Task: estimate the PET-OMat-S (machine-learned potential) result for paraelectric hexagonal YMnO₃ (+2% (101̄0) biaxial strain, out-of-plane dimension fixed).
Answer: energy relative to the unstrained cell 10.84 meV/atom and mean in-plane stress, positive in tension 6.434 GPa

Task: estimate the PBEsol result for ordered Cd₀.₅Zn₀.₅Sn₀.₅Ge₀.₅O₃ (R3) (+5.4% shear deformation between [0001] and [11̄00]).
Answer: mean electron effective mass 0.19 electron masses

When WO3 (yellow, P21/c) is measured, the formation enthalpy is -200.8 kcal/mol, or -2.177 eV/atom (298 K).
Q: What does r2SCAN give for WO3 (P4/nmm) (remark: doubtful: it includes the strain energy of another functional's geometry)?
A: The formation energy is -2.3 eV per atom.

Task: estimate the PBE result for Li₂PbSn (P4/mmm).
Answer: lowest optical phonon at the zone centre (negative if imaginary) 19.20 cm⁻¹

Task: estimate the PET-OMAD-S (machine-learned potential) result for ordered ZnGe₀.₂₅Si₀.₇₅N₂ (P4̄) (biaxial ε_∥ = +0.8%, (110) plane).
Answer: volume 11 Å³ per atom

Task: estimate the PBE result for W₆CdPbSe₆ (P6̄).
Answer: lattice constant a 9.018 Å, lattice constant c 4.523 Å, density 9.886 g/cm³ and mean distance to the nearest neighbour 2.758 Å

Task: estimate the PBE+U result for YNiF₆ (P4₂/mcm).
Answer: largest spin moment on one atom 2.350 μB

Q: What does PBE+D3(BJ) give for Mo3ReS8 (Pmm2) (-2% biaxial strain in the (010) plane)?
A: The density of states within about 0.4 eV of the Fermi level is 0.224 states/eV per atom, the energy relative to the unstrained cell is 10.48 meV/atom and the mean in-plane stress, positive in tension is -5.121 GPa.

Experiment gives CuTe (Pmmn) a volume of 22.45 Å³/atom (diffraction).
Q: What does PBE give for CuTe (F-43m)?
A: The volume is 26 Å³ per atom.

Task: estimate the Stillinger-Weber (force field) result for ordered Cd₀.₇₅Zn₀.₂₅Se (Pm) (P = 8 GPa) (remark: without LO-TO splitting).
Answer: highest zone-center phonon frequency 342 cm⁻¹

Q: What does PBE give for ordered Sn₀.₅Si₀.₅O₂ (C2) (biaxial ε_∥ = -2.4%, (010) plane)?
A: The energy relative to the unstrained cell is 4.553 meV/atom and the mean in-plane stress, positive in tension is -1.378 GPa.

Task: estimate the PBE+U result for Rb₂CdCoF₆ (Cmmm).
Answer: formation energy -2.7 eV per atom

Experiment gives ThGa (Pnma) a volume of 25.58 Å³/atom (diffraction).
Task: estimate the PBEsol result for ThGa (R3̄m).
Answer: volume 26 Å³ per atom

Task: estimate the PBE result for Rb₂Sn₂O₅ (P4/mmm).
Answer: lowest optical phonon at the zone centre (negative if imaginary) 68.40 cm⁻¹

In the lab, AlTaO4 (C2/m) at ambient pressure shows a volume of 11.73 Å³/atom (diffraction).
Task: estimate the SevenNet-0+D3(BJ) (machine-learned potential) result for AlTaO₄ (P2/c) (P = 3 GPa).
Answer: volume 10 Å³ per atom

Experimentally, CuGaO2 (R-3m) has a density of 6.034 g/cm³ (X-ray).
Q: What does PBE+D3(BJ) give for CuGaO₂ (P4mm)?
A: The lattice constant a is 3.937 Å, the lattice constant c is 3.185 Å, the density is 5.558 g/cm³ and the mean distance to the nearest neighbour is 1.996 Å.